Computed values

compound & symmetry & system & method & remark & result & expt. \\
\hline
trigonal AlAs3BGa & P3m1 & (11-20) surface plane, thickness t = 3.8 Å & DFT-r2SCAN & - & ionization potential (IP) 5.74 eV & - \\
AlIn2GaTe4 & I222 & - & DFT-PBEsol & doubtful: the cell and its end members may not have kept one structure & enthalpy of mixing ΔH_mix from the I-42m end members In3GaTe4 and Al3GaTe4 56.17 meV atom⁻¹ & - \\
tetragonal Au2Sc & I4/mmm & (1 0 0) surface plane, thickness t = 7.0 Å & DFT-PBEsol & - & surface formation energy 1.78 J/m2 & - \\
rhombohedral CrFeO3 & R32 & point defect V_{Fe} (q = 0), 40-atom host supercell & DFT-PBEsol & - & net μ_spin per cell 2.01 Bohr magnetons; largest local spin magnetic moment μ_spin 3.556 Bohr magnetons & - \\
trigonal MoN4TaW2 & P3m1 & (11-20) surface plane, thickness t = 7.2 Å & DFT-r2SCAN & doubtful: it includes the strain energy of another functional's geometry & surface formation energy 2.81 J/m2 & - \\
monoclinic Bi2O8WZr & C2 & point defect W_{Bi} (q = 0) (site 2 of 2), pure-element reservoirs, 24-atom supercell & DFT-PBEsol & doubtful & energy of formation 2.28 eV & - \\
trigonal HfN3Ti2 & P-3m1 & (10-10) surface plane, thickness t = 5.3 Å & SCAN & doubtful: it includes the strain energy of another functional's geometry & surface formation energy 2.82 J/m2 & - \\
hexagonal MoN2V & P-6m2 & - & optB88-vdW & - & density of states within about 0.2 eV of the Fermi energy 0.532 states/eV per atom & - \\
tetragonal AsSiTa & P4/nmm & (1 0 0) surface plane, thickness t = 5.2 Å & DFT (LDA) & - & density of states within about 0.2 eV of the Fermi energy 0.797 states/eV per atom & - \\
rutile O2V & - & (1 0 0) surface plane, thickness t = 4.6 Å & DFT-PBE & - & work function Φ 5.53 eV & O2V (P21/c): work function = 4.81 eV \\
trigonal Ge2S5Sc2 & P-3m1 & atomically thin sheet, 2 layers thick & rev-vdW-DF2 & - & cleavage energy 0.29 J/m2 & - \\
orthorhombic PtSn4 & Ccce & (1 1 0) surface plane, thickness t = 5.6 Å & DFT-PBEsol & - & average nearest-neighbor distance 2.674 Å; distance between the top and bottom atomic planes of the slab 4.690 Å; minimum nearest-neighbour distance 2.651 Å & - \\
monoclinic C2CoN2S2 & C2/m & atomically thin sheet, 1-layer slab & r²SCAN+rVV10 & - & largest local spin magnetic moment μ_spin 2.463 Bohr magnetons & - \\
monoclinic HfSSe & P2/m & point defect Zr_{Hf} (next to 4 S and 2 Se), -3% biaxial strain in the (100) plane ({0001} of the parent hexagonal lattice), 1 in 8 substituted & PBE+D3(BJ) & - & substitution energy 0.10 eV & - \\
orthorhombic ClGaTe & Pnnm & atomically thin sheet, 1-layer slab & PBE+D3(BJ) & - & hole conductivity effective mass (directional harmonic mean) 0.324 m_0 & - \\
zircon-type LuO4P & I4_1/amd & - & DFT-r2SCAN & - & volume per atom 11.5 Å³ per atom & volume = 11.45 Å³/atom (diffraction) \\